Simulation summary

formula, space group, case, functional, remark, result, experimental value
Cd₄Hg₂SSe₅, "P3m1, trigonal", +1% uniaxial strain along [0001], mBJ, -, calculated band gap 0.96 eV, -
PbLa₂TiO₆, "R32, rhombohedral", at 6 GPa, r²SCAN+rVV10, -, me* 2.94 m₀, -
wurtzite mercury telluride, -, started as Cmc21, PBEsol, -, Hill shear modulus 13.60 GPa; polycrystalline Young's modulus (Hill) 36.79 GPa; elastic stiffness constant C11 60.86 GPa; elastic stiffness constant C12 35.63 GPa; elastic stiffness constant C13 26.99 GPa; elastic stiffness constant C33 72.59 GPa, "HgTe (F-43m): shear modulus 14.7 GPa, Young's modulus 39.4 GPa (290 K, Hill average from single-crystal stiffnesses)"
wurtzite manganese mononitride, -, -, PBEsol, -, a-axis length 2.913 Å; cell length c 5.171 Å; calculated density 6.023 g/cm³; mean NN distance 1.832 Å; min. Mn–1NN distance 1.832 Å; maximum first-shell Mn–neighbour separation r_max 1.843 Å, -
GeSi3O8, P3, at 1.5 GPa, PBE, -, me* 0.71 m₀, -
AuGaO₂, "P4/mmm, tetragonal", -, MACE-MPA-0 (machine-learned potential), doubtful: it includes the strain energy of another functional's geometry, formation energy -0.48 eV/atom, -
ordered ZrGe₀.₇₅Sn₀.₂₅, "P3m1, trigonal", +2.4% biaxial strain in the (0001) plane, PBEsol, -, a-axis length 3.654 Å; cell length c 15.17 Å; calculated density 6.640 g/cm³; mean NN distance 2.702 Å; min. Zr–1NN distance 2.722 Å; maximum first-shell Zr–neighbour separation r_max 3.654 Å, -
NiPtO₄, -, "2D sheet, +1% biaxial strain in its plane", r2SCAN, -, electron affinity 6.93 eV, -